compound & space group & system & experimental value & method & remark & result \\
\hline
AgAlSe2 & P-4m2 & +1.5% biaxial strain in the (001) plane, other dimensions held & unstrained AgAlSe2 (I-42d): band gap = 2.5 eV & HSE & - & calculated energy gap 1.7 eV \\
Cd6 S3 Se2 Te1 & P$\bar{4}$m2, no. 115 & - & - & PET-OMat-S (machine-learned potential) & - & compression modulus 46 GPa \\
Ba2 Cu1 I1 O2 & R$\bar{3}$m, no. 166 & - & - & HSE & - & calculated E$_g$ (direct) 3.766 eV \\
Co1 Mg1 & Pm$\bar{3}$m, no. 221 & - & - & r²SCAN & without LO-TO splitting & highest-frequency Γ mode without LO–TO splitting 287 cm^-1 \\